Calculated properties

| Crystal | Symmetry | expt. | Theory | Compression modulus [GPa] |
|---|---|---|---|---|
| Lu$_3$Pd$_4$ | R-3 | - | r²SCAN+rVV10 | 117 |
| SrMg$_3$O$_4$ | Pm-3m | - | r2SCAN | 132 |
| Sc$_3$IrO | Cmcm | - | r²SCAN+rVV10 | 136 |
| ScZr$_2$Ga$_2$ | P4/mbm | - | r2SCAN | 106 |
| Li$_4$Ir | P4/mcc | - | r²SCAN+rVV10 | 25 |
| Gd2W2O9 | P21/c | - | r²SCAN+U | 133 |
| Na$_2$MgTe$_2$ | Ibam | - | r2SCAN | 21 |
| Y2TlPb3 | Amm2 | - | r2SCAN | 54 |
| olivine-type BeAl$_2$O$_4$ | - | bulk modulus 240 GPa (single crystal, aggregate average of measured single-crystal elastic constants) | r2SCAN | 236 |
| kononovite (NaMg(SO$_4$)F) | - | - | r2SCAN | 67 |
| K$_3$BiAs$_6$Se$_{12}$ | P-3 | - | r2SCAN | 14 |
| Pb$_2$TeS | R-3m | - | r2SCAN | 49 |
| Bi$_{24}$RuAs$_7$S$_{48}$ | P1 | - | r²SCAN+rVV10 | 27 |
| HfTaFe$_4$ | P-3m1 | - | r2SCAN | 169 |
| SrBi2O4 | C2/m | - | r²SCAN+rVV10 | 31 |
| RbVO$_3$ | Pbcm | bulk modulus 42.9 GPa (single crystal, linear P-V fit, diamond-anvil single-crystal XRD) | r²SCAN+rVV10 | 34 |
| Bi$_4$Rh$_3$IrS$_4$ | R3 | - | r2SCAN | 123 |
| ZrTaOs | P4/nmm | - | r2SCAN | 195 |
| KLaTe2 | R-3m | - | r²SCAN+rVV10 | 29 |
| Cs$_3$CaEu$_4$Mo$_8$O$_{32}$ | P1 | - | r2SCAN | 37 |
| Hf$_3$Be$_2$B$_4$ | C2/m | - | r2SCAN | 209 |
| MnCd15Sn16As24P8 | P1 | - | r²SCAN+rVV10 | 60 |
| double perovskite Ca₂MnWO₆ | - | - | r²SCAN+U | 145 |
| tetragonal YC$_2$ | - | - | PBEsol | 124 |